Compound  Space group  System  measured  Theory  Remark  Result
NaCrMnO₄  Pnma, orthorhombic  -  -  PBE+U  -  unit cell dimension a 9.159 Å; b-axis length 2.952 Å; c-axis lattice parameter 10.66 Å
Ag₂AlBC₂  P-6m2, hexagonal  -  -  rev-vdW-DF2  -  average DOS within approximately ±0.2 eV of the Fermi level 0.237 states/eV per atom
In2CdO4  I4/mmm  at 4 GPa  In2CdO4 (Fd-3m) at ambient pressure: volume 13.75 Å³/atom (diffraction)  PET-MAD-S 1.6 (machine-learned potential)  -  cell volume per atom 12.5 Å³/atom
monoclinic Nb₆C₅  C2/m, monoclinic  -2.4% biaxial strain in the (001) plane  unstrained Nb6C5 (phase not stated): band gap 0 eV (a metal, no gap)  optB88-vdW  -  theoretical E_g 0.00 eV
Ti₃NbCo₈  R3m, rhombohedral  +1.5% biaxial strain in the (11-20) plane  -  DFT-PBEsol  doubtful  average DOS within approximately ±0.4 eV of the Fermi level 1.469 states/eV per atom
PbGe₇  Pmm2, orthorhombic  -  -  DFT-r2SCAN  -  first-shell Ge bond distance (max.) 2.690 Å
InGa₂N₃  P3m1, trigonal  +6.75% shear strain between [11-20] and [0001]  -  PET-OMat-S (machine-learned potential)  -  energy relative to the unstrained structure 12.43 meV/atom; σ_shear 4.474 GPa
diamond (C)  -  -  shear modulus 532.23 GPa (cubic, 298 K), Young's modulus 1200 GPa (diamond, natural diamond), C11 1100 GPa (diamond, single crystal, adiabatic), C12 125 GPa (diamond, 300 K), C44 577.6 GPa (diamond, single crystal, 13C isotope (99.2%))  DFT-r2SCAN  -  Voigt–Reuss–Hill shear modulus 548.6 GPa; Hill-averaged Young's modulus 1171 GPa; stiffness matrix element C11 1112 GPa; stiffness matrix element C12 120.2 GPa; stiffness matrix element C44 586.8 GPa
alpha-Si3N4  P31c  -  formation enthalpy -850.9 kJ/mol (α)  r2SCAN+D4  -  heat of formation -1.34 eV per atom
Li₄NCl  R-3m, rhombohedral  -  -  WC  -  average electron effective mass 0.42 m_e
ScBi₂FeO₆  R3, rhombohedral  +2.25% shear strain between [11-20] and [0001]  -  r2SCAN+rVV10  not the ground state  largest on-site spin moment 3.853 Bohr magnetons
HfZr3O8  C2/m  at 8 GPa  -  DFT-r2SCAN  -  unit cell dimension a 11.79 Å; b-axis length 3.556 Å; c-axis lattice parameter 6.159 Å; volumetric mass density 7.575 g/cm3; avg. NN distance r_NN 2.169 Å; shortest Hf nearest-neighbour distance 2.159 Å
NaSnN  P6₃mc, hexagonal  -3% uniaxial strain along [0001], other dimensions held  -  HSE06@PBE  -  theoretical smallest direct gap 2.232 eV
3R-MoS₂  R3m, rhombohedral  +0.75% biaxial strain in the (0001) plane  unstrained MoS2 (P63/mmc): highest zone-centre phonon 470 cm⁻¹ (300 K, infrared reflectivity)  MACE-MPA-0+D3(BJ) (machine-learned potential)  without LO-TO splitting  highest phonon wavenumber at q = 0 (without LO–TO splitting) 481 cm⁻¹
Sn₂GeSiO₈  Cmm2, orthorhombic  +1.5% biaxial strain in the (010) plane  -  HSE03  -  theoretical E_g 2.40 eV
NbTiN₂  P4/mmm, tetragonal  -  -  rev-vdW-DF2  -  stiffness matrix element C13 129.3 GPa; stiffness matrix element C33 655.2 GPa; stiffness matrix element C44 122.0 GPa; polycrystalline Poisson's ratio ν (Hill average) 0.267; speed of sound (longitudinal, polycrystalline) 8.697 km/s; v_t (polycrystal) 4.902 km/s
Ag₂Hf₂MnF₁₄  C2/m, monoclinic  -  -  DFT-r2SCAN  -  total magnetic moment per atom 0.24 Bohr magnetons per atom
Hg₂SSe  P3m1, trigonal  on the lattice of Cd2SSe  -  DFT-PBEsol  without LO-TO splitting  highest phonon wavenumber at q = 0 (without LO–TO splitting) 255 cm⁻¹
Sc₅N₄P  C2/m, monoclinic  -1% uniaxial strain along [010]  -  DFT-PBE  -  first-shell P bond distance (max.) 2.571 Å; strain averaged over the two transverse directions 0.304 %
CuAu-ordered Ga2PAs  P-4m2  -  GaP0.5As0.5 (alloy, F-43m): smallest direct gap 2.04 eV (polycrystal, 1e+17 carriers per cm³, 300 K, electroreflectance)  PBEsol0  -  theoretical smallest direct gap 2.127 eV
rutile SnO₂  P4₂/mnm, tetragonal  +1% biaxial strain in the (110) plane  -  DFT (LDA)  -  energy relative to the unstrained structure 3.754 meV/atom; mean biaxial stress (tension positive) 5.020 GPa
rhombohedral KNbO₃  R3m, rhombohedral  +2% biaxial strain in the (0001) plane, other dimensions held  -  DFT-PBE  -  avg. NN distance r_NN 2.056 Å; shortest O nearest-neighbour distance 1.873 Å; first-shell O bond distance (max.) 1.873 Å
LiAgH2  R-3m  -  -  PW91  -  theoretical smallest direct gap 0.872 eV
AuSbSSe  R3m, rhombohedral  at 3 GPa  -  DFT-PBEsol  doubtful  theoretical smallest direct gap 1.345 eV